Compound, Space group, Case, lab value, Theory, Remark, Result
WMoS2Te2, P-6m2, -, -, PBE+D3(BJ), -, lattice constant a 3.316 Å; lattice constant c 12.87 Å; density 8.120 g/cm³; mean distance to the nearest neighbour 2.571 Å; shortest distance from W to its first shell of neighbours 2.702 Å; longest distance from W to its first shell of neighbours 2.702 Å
α-potassium tetrahydroborate, F4̄3m, -, "a = 6.729 Å (cubic), density 1.178 g/cm³ (cubic)", GGA-PBE, -, lattice constant a 6.708 Å; density 1.187 g/cm³; mean distance to the nearest neighbour 1.496 Å; shortest distance from B to its first shell of neighbours 1.230 Å; longest distance from B to its first shell of neighbours 1.230 Å
Mn2PdZn, P4/mmm, +1.2% biaxial strain in the (001) plane, -, GGA-PBE, not the ground state, lattice constant a 3.159 Å; lattice constant c 5.922 Å; density 7.914 g/cm³; mean distance to the nearest neighbour 2.672 Å; shortest distance from Pd to its first shell of neighbours 2.695 Å; longest distance from Pd to its first shell of neighbours 3.159 Å
Ti₂CN, P3m1, -, -, GGA-PBE, -, lattice constant a 3.036 Å; lattice constant c 14.88 Å; density 5.105 g/cm³; mean distance to the nearest neighbour 2.133 Å; shortest distance from Ti to its first shell of neighbours 2.120 Å; longest distance from Ti to its first shell of neighbours 2.175 Å
Ta₂Zn₄O₉, P3̄c1, -, -, r²SCAN, -, lattice constant a 5.183 Å; lattice constant c 14.17 Å; density 7.730 g/cm³; mean distance to the nearest neighbour 1.953 Å; shortest distance from O to its first shell of neighbours 1.896 Å; longest distance from O to its first shell of neighbours 2.312 Å
Mo₃WS₈, Cm, -, -, PBE+D3(BJ), -, lattice constant a 24.10 Å; lattice constant b 3.155 Å; lattice constant c 5.464 Å; density 5.838 g/cm³; mean distance to the nearest neighbour 2.401 Å; β of the conventional cell 94.33 °
rhombohedral BiBa₂SbO₆, -, -, "a = 6.057, c = 14.781 Å (diffraction)", GGA-PBEsol, -, lattice constant a 6.081 Å; lattice constant c 14.68 Å; density 7.431 g/cm³; mean distance to the nearest neighbour 2.188 Å
Ni₂PtFe, Pmm2, -4.5% biaxial strain in the (001) plane, -, GGA-PBE, -, lattice constant a 3.494 Å; lattice constant b 3.546 Å; lattice constant c 7.730 Å; density 12.77 g/cm³; mean distance to the nearest neighbour 2.489 Å; shortest distance from Fe to its first shell of neighbours 2.489 Å